With r2SCAN+rVV10, we obtain for Rb3PuSb2Te6 in C2/m a volume of 38 Å³/atom.
With DFT (r2SCAN), we obtain for Nb2Ru3Si2 in R3m a volume of 15 Å³/atom.
With DFT (r2SCAN), we obtain for cubic YPd4Sn12 in Im-3 a volume of 25 Å³/atom.
Calculations on tetragonal SrRh2GaSi in P4/nmm with DFT (r2SCAN) yield a volume of 18 Å³/atom.
With DFT (r2SCAN), we obtain for tetragonal Fe3PdPt12 in P4/mmm a volume of 15 Å³/atom.
With r2SCAN+rVV10, we obtain for RbTlGe2Br6 in C2/c a volume of 34 Å³/atom.
Calculations on rhombohedral K2TlYF6 in R3 with DFT (r2SCAN) yield a volume of 20 Å³/atom.
Calculations on monoclinic K2PmErTe4 in P2/m with r2SCAN+rVV10 yield a volume of 35 Å³/atom.
With DFT (r2SCAN), we obtain for rhombohedral CsZnBe2F8 in R-3 a volume of 14 Å³/atom.
With DFT (r2SCAN), we obtain for Ba2LaAu in P4mm a volume of 43 Å³/atom.
With DFT (r2SCAN), we obtain for tetragonal LaCu2GaGe in P4/nmm a volume of 18 Å³/atom.
With r2SCAN+rVV10, we obtain for K2LiPuCl6 in P21/c a volume of 27 Å³/atom.
Calculations on K4BiNp3S8 in R-3m with r2SCAN+rVV10 yield a volume of 27 Å³/atom.
Calculations on Sc3ZnC in Imma with DFT (r2SCAN) yield a volume of 18 Å³/atom.
With DFT (r2SCAN), we obtain for orthorhombic La2GeSi3 in Imm2 a volume of 22 Å³/atom.
With DFT (r2SCAN), we obtain for HfNbV4 in F-43m a volume of 16 Å³/atom.
With DFT (r2SCAN), we obtain for Na2SrGdF8 in I-4m2 a volume of 14 Å³/atom.
Calculations on Sr2AgN in Cmcm with DFT (r2SCAN) yield a volume of 24 Å³/atom.
With DFT (r2SCAN), we obtain for ScCo2Ga in P4/mmm a volume of 13 Å³/atom.
With DFT (r2SCAN), we obtain for MoSb2S in C2/m a volume of 24 Å³/atom. In experiments on MoSb2S (C2/m), the volume is 23.48 Å³/atom (diffraction).
Calculations on K3Mo2Cl9 in P63/m with r2SCAN+U+rVV10 yield a volume of 26 Å³/atom. When K3Mo2Cl9 (P63/m) is measured, the volume is 25.91 Å³/atom (diffraction).
With DFT (r2SCAN), we obtain for orthorhombic Y8S11 in Cmcm a volume of 23 Å³/atom.
With DFT (r2SCAN), we obtain for hexagonal YRu3B2 in P6/mmm a volume of 13 Å³/atom. When it is measured, the volume is 13.13 Å³/atom (diffraction).
Calculations on rhombohedral Mg3In2 in R-3m with DFT (r2SCAN) yield a volume of 23 Å³/atom.
With DFT (r2SCAN), we obtain for monoclinic Ti4PSe5 in C2/m a volume of 20 Å³/atom.
With r2SCAN+U, we obtain for Y2CrSbO7 in Imma a volume of 12 Å³/atom.
Calculations on K2PbNiF6 in Pmmn with r2SCAN+U yield a volume of 17 Å³/atom.
Calculations on hexagonal La3AuSnS7 in P63 with DFT (r2SCAN) yield a volume of 24 Å³/atom.
Calculations on monoclinic GdCrCl6 in C2 with r2SCAN+U+rVV10 yield a volume of 26 Å³/atom.
With r2SCAN+rVV10, we obtain for monoclinic AlSn4S6 in Cc a volume of 26 Å³/atom.
Calculations on orthorhombic ruthenium(III) bromide in Pmmn with r2SCAN+rVV10 yield a volume of 26 Å³/atom. In experiments on it, the volume is 26.69 Å³/atom (298 K, diffraction).
Calculations on Sr2InSn in P4/mmm with DFT (r2SCAN) yield a volume of 33 Å³/atom.